Calculated properties

Task: estimate the DFT-PBEsol result for Ga2Pt2LuSr (space group #164).
Answer: stiffness matrix element C33 92.18 GPa, stiffness matrix element C44 26.10 GPa, polarization-averaged intraband plasma energy 5.023 eV, free-carrier plasma energy in the ab plane 5.803 eV, ω_p ∥ c 2.887 eV and orientation-averaged ρλ product 13.07 10⁻¹⁶ Ω m²

Task: estimate the DFT-r2SCAN result for ZnLiRbF6 (space group #149) (uniaxial [0001] strain of +1.5%).
Answer: atomic volume 15.5 A^3/atom

Q: What does r²SCANh give for ZnN2F2 (space group #12) (at 2 GPa)?
A: The calculated minimum direct band gap is 6.809 eV.

As measured, MgO2 (Pa-3) has an optical gap of 4.41 eV (nanostructure, UV-Vis absorption).
Q: What does HSEsol give for magnesium peroxide (MgO2) (space group #63)?
A: The calculated bandgap energy is 3.82 eV.

Q: What does DFT-HSE06 give for CaK2H3F (space group #71) (biaxially strained by +1% in the (001) plane, cell otherwise fixed)?
A: The calculated bandgap energy is 4.42 eV.

Task: estimate the SevenNet-0 (machine-learned potential) result for ScGaAl3As5 (space group Imm2).
Answer: bulk modulus B_0 65 GPa

Q: What does DFT-r2SCAN give for GaMnO3 (space group #194) (lattice fixed to that of NiGaO3)?
A: The minimum optical phonon frequency ω_min at the Γ point (imaginary modes negative) is -38.66 1/cm.

Q: What does rSCAN give for MgLuNO (space group #123) (+2% (110) biaxial strain)?
A: The strain energy E_s is 10.58 meV per atom and the average in-plane stress (σ_xx + σ_yy)/2 (tensile > 0) is 7.057 GPa.

Q: What does DFT-r2SCAN give for tungsten triselenide (WSe3) (space group #204)?
A: The atomic volume is 22.4 A^3/atom.

Task: estimate the DFT-r2SCAN result for Pb2CdS3 (space group #71) (biaxially strained by +1.6% in the (001) plane, cell otherwise fixed) (remark: without LO-TO splitting).
Answer: maximum zone-center phonon frequency (no LO-TO splitting) 227 1/cm

Task: estimate the vdW-DF3-opt2 result for GaCaN (space group #129).
Answer: electronic DOS in a window of about ±0.2 eV centered on the Fermi energy 0.146 states/eV per atom

Q: What does DFT-HSE06 give for AlGaNP (space group #156)?
A: The atomic volume is 15.2 A^3/atom.

Q: What does WC give for AlGa2BP4 (space group #156) (remark: without LO-TO splitting)?
A: The maximum zone-center phonon frequency (no LO-TO splitting) is 685 1/cm.

Task: estimate the DFT-HSE06 result for TiCuZnAl (space group Pmmm) (remark: doubtful: it relaxed to a cell whose proportions differ from the given one's by over 8%).
Answer: ΔE_f -0.23 eV atom⁻¹

Task: estimate the DFT-r2SCAN result for Al2InN3 (space group #44) (+2.4% (001) biaxial strain).
Answer: longest center-to-vertex distance in the Al coordination polyhedron 1.930 Å and strain along the (001) plane normal -2.834 %

Task: estimate the N12 result for Y2CoGa3 (space group Cm) (on the lattice of Y2CoSn3).
Answer: electronic DOS in a window of about ±0.2 eV centered on the Fermi energy 0.837 states/eV per atom

Q: What does DFT-PBEsol give for BaAsF (space group #63) (+2% (001) biaxial strain)?
A: The atomic volume is 23.9 A^3/atom.

Q: What does SCAN give for Pt2WNb (space group #47)?
A: The electronic DOS in a window of about ±0.2 eV centered on the Fermi energy is 0.671 states/eV per atom and the avg. Fermi velocity v_F is 4.035 10⁵ m/s.

Task: estimate the DFT-r2SCAN result for HfCu2MgTe4 (space group #121) (biaxially strained by -3% in the (001) plane, cell otherwise fixed) (remark: without LO-TO splitting).
Answer: maximum zone-center phonon frequency (no LO-TO splitting) 278 1/cm

Q: What does DSH give for Pb2H2O2ClBr (space group #156)?
A: The calculated minimum direct band gap is 5.101 eV.

Q: What does PET-OMat-S (machine-learned potential) give for AlGaInSb3 (space group #25) (remark: without LO-TO splitting)?
A: The maximum zone-center phonon frequency (no LO-TO splitting) is 304 1/cm.

Task: estimate the MS2 result for ScIn2N3 (space group P-3m1) (-0.5% biaxial strain in the (0001) plane).
Answer: atomic volume 12.1 A^3/atom

Experiment gives MoAl3 (Cm) a volume of 15.11 Å³/atom (diffraction).
Task: estimate the PET-OMat-S (machine-learned potential) result for MoAl3 (space group Fmmm).
Answer: atomic volume 15.2 A^3/atom

Task: estimate the DFT-HSE06 result for PdPtSi4 (space group #123) (at 15 GPa).
Answer: electronic DOS in a window of about ±0.2 eV centered on the Fermi energy 0.160 states/eV per atom